{"formula": "cesium nitrite", "sg": "C2", "xc": "DFT-r2SCAN", "remark": "without LO-TO splitting", "highest zone-center phonon [cm⁻¹]": 1352}
{"formula": "CoNiGe₄", "sg": "R3̄m", "case": "at p = 2.5 GPa", "xc": "DFT-PBEsol", "remark": "without LO-TO splitting", "highest zone-center phonon [cm⁻¹]": 255}
{"formula": "Te", "sg": "R-3", "case": "at 0.5 GPa", "observed": "Te (trigonal, P3121) at ambient pressure: highest zone-centre phonon = 140 cm⁻¹ (300 K, Raman scattering)", "xc": "DFT-PBEsol", "remark": "without LO-TO splitting", "highest zone-center phonon [cm⁻¹]": 126}
{"formula": "AsSeCl", "sg": "C2/m", "case": "at p = 2 GPa", "xc": "r2SCAN+D3(BJ)", "remark": "without LO-TO splitting", "highest zone-center phonon [cm⁻¹]": 286}
{"formula": "K₂TiCl₂I₄", "sg": "C2/m", "case": "lattice fixed to that of K₂HfCl₂I₄", "xc": "DFT-r2SCAN", "remark": "without LO-TO splitting", "highest zone-center phonon [cm⁻¹]": 359}
{"formula": "In₄Ga₂As₃Sb₃", "sg": "P3m1", "xc": "DFT-PBEsol", "remark": "without LO-TO splitting", "highest zone-center phonon [cm⁻¹]": 239}
{"formula": "In5N4", "sg": "R-3m", "case": "on the lattice of Sc5N4", "xc": "r2SCAN+D3(BJ)", "remark": "without LO-TO splitting", "highest zone-center phonon [cm⁻¹]": 613}
{"formula": "Ga₄NP₃", "sg": "P3m1", "xc": "DFT-r2SCAN", "remark": "without LO-TO splitting", "highest zone-center phonon [cm⁻¹]": 596}